TaCoRu (space group P63/mmc) by MACE-MPA-0 (machine-learned potential) → volume 14.1 Å³ per atom
Si5Ge6C (space group Pm) by PET-OMAD-S (machine-learned potential) → volume 19.5 Å³ per atom
tetragonal CoPtSi4 (space group P4/mmm, tetragonal) by GGA-PBEsol → energy of formation -0.56 eV per atom
trigonal ordered Ga0.5Al0.5Te0.125Se0.875 (space group P3m1, trigonal) by HSE06+D3(BJ) → theoretical smallest direct gap 1.851 eV
orthorhombic ordered Sb2SSe0.5Te1.5 (space group Imm2, orthorhombic) by HSE → theoretical band gap 0.00 eV
hexagonal LuZr8 (space group P6/mmm, hexagonal) by GGA-PBEsol → volume 22.6 Å³ per atom
orthorhombic-I ZrO2, shear strain of +3% between the [010] and [001] directions by evGW@r²SCAN → theoretical smallest direct gap 5.799 eV [experiment: unstrained ZrO2 (monoclinic, P21/c): smallest direct gap = 5.3 eV (electron energy loss spectroscopy)]
monoclinic CsAgCdS2 (space group P2/c, monoclinic) by DFT-LDA → hole mass (harmonic mean over directions) 1.004 m_e
monoclinic Cu2ZnHfSe3Te (space group Cm, monoclinic) by GGA-PBEsol → density 6.920 g/cm³, mean distance to the nearest neighbour 2.415 Å, lattice constant a 7.824 Å, lattice constant b 8.201 Å, lattice constant c 6.416 Å, β of the conventional cell 121.0 °
orthorhombic Ir4AgCu (space group Amm2, orthorhombic), [010] axis strained uniaxially by +1.2% by HISS+SOC → theoretical band gap 0.00 eV
cubic YAgCuIn (space group F-43m, cubic) by WC → elastic constant C44 54.30 GPa, Poisson's ratio (Hill average) 0.330, longitudinal speed of sound in a polycrystal 4.260 km/s, transverse speed of sound in a polycrystal 2.147 km/s, elastic Debye temperature 268.5 K
triclinic C16Co2F24Se8 (space group P-1, triclinic), lattice fixed to that of C16Co2F24S8 by rVV10 → net moment 0.04 μB per atom
rhombohedral LaFeO3 by optB88-vdW → theoretical band gap 0.00 eV
rhombohedral HfZrTaS6 (space group R3, rhombohedral), lattice fixed to that of HfZrTaSe6 by HSE06+D3(BJ) → density of states within about 0.2 eV of the Fermi level 0.387 states/eV per atom
tetragonal FeNi5Al2 (space group I4/mmm, tetragonal) by PET-OMat-S (machine-learned potential) → lowest optical phonon at the zone centre (negative if imaginary) 112.8 cm⁻¹
tetragonal RbMnP (space group P4/nmm, tetragonal) by BEEF-vdW (remark: doubtful: this method may have relaxed the cell to another structure than the given one) → volume 30.8 Å³ per atom